Computed values

Crystal, Space group, System, Functional, Remark, Result, observed
NiAgCu2, P4/mmm, "Au substituting for Ni, 1 in 8", HISS, -, D(E) averaged from about 0.4 eV below to about 0.4 eV above E_F 0.257 states/eV per atom, -
intermetallic RuCo2CuAl4, "R-3m, #166", "V_Al[0] center (next to 4 Co, 3 Cu and 1 Ru), periodic cell with 32 atoms", r2SCAN meta-GGA, -, D(E) averaged from about 0.4 eV below to about 0.4 eV above E_F 0.500 states/eV per atom, -
Co3CuAl4, P2/m, -, DFT (PBEsol), -, D(E) averaged from about 0.4 eV below to about 0.4 eV above E_F 0.556 states/eV per atom, -
manganese iridium germanide Mn4Ir7Ge6, "Im-3m, #229", -, rev-vdW-DF2, not the ground state, D(E) averaged from about 0.4 eV below to about 0.4 eV above E_F 0.619 states/eV per atom; degree of spin polarisation around E_F 14.43 %; maximum atom-resolved spin moment 3.729 Bohr magnetons, "ordered moment = 4.11 μB (for Mn, 10 K, neutron powder diffraction)"
HfTiSe2Te2, P3m1, "P substituting for Te (site 2 of 4), 1 in 12", r²SCAN+D3(BJ), -, D(E) averaged from about 0.4 eV below to about 0.4 eV above E_F 0.292 states/eV per atom, -
iron gallium silicide Fe2GaSi, "P4/mmm, #123", "N_i[0] center, periodic cell with 32 atoms", r2SCAN meta-GGA, -, D(E) averaged from about 0.4 eV below to about 0.4 eV above E_F 0.561 states/eV per atom; degree of spin polarisation around E_F 0.40 %; maximum atom-resolved spin moment 0.209 Bohr magnetons, -
intermetallic Sc3RuCo2Ga3, "P31m, #157", "Ru_Ga[0] center, periodic cell with 27 atoms", DFT (PBEsol), -, D(E) averaged from about 0.4 eV below to about 0.4 eV above E_F 0.822 states/eV per atom; degree of spin polarisation around E_F -2.34 %; net magnetic moment of the simulation cell (spin only) 1.027 Bohr magnetons; maximum atom-resolved spin moment 0.257 Bohr magnetons, -
hafnium telluride Hf5Te4, "I4/m, #87", -, DFT-LDA, -, D(E) averaged from about 0.4 eV below to about 0.4 eV above E_F 0.591 states/eV per atom, -
yttrium silicide YSi3, "I4/mmm, #139", "Ti_Y center (17-fold site), 1-in-8 replacement", r²SCAN+SOC, -, D(E) averaged from about 0.4 eV below to about 0.4 eV above E_F 0.384 states/eV per atom, -
RhAl2, Fm-3m, -, mBEEF, -, D(E) averaged from about 0.4 eV below to about 0.4 eV above E_F 0.433 states/eV per atom, -
Ti4BiN2S, "P-6m2, #187", "V_Ti[0] center (site 2 of 2), periodic cell with 32 atoms", DFT (PBEsol), -, D(E) averaged from about 0.4 eV below to about 0.4 eV above E_F 0.535 states/eV per atom, -
iron cobalt nickel boride Fe3Co4NiB4, "Amm2, #38", "Pt_Fe center (next to 4 B, 6 Co, 4 Fe and 1 Ni), 1-in-9 replacement", HSE03, "doubtful: the run may have ended in a false, metastable or unconverged electronic or spin state", D(E) averaged from about 0.4 eV below to about 0.4 eV above E_F 0.300 states/eV per atom; degree of spin polarisation around E_F -28.95 %; net magnetic moment of the simulation cell (spin only) 39.98 Bohr magnetons; maximum atom-resolved spin moment 2.992 Bohr magnetons, -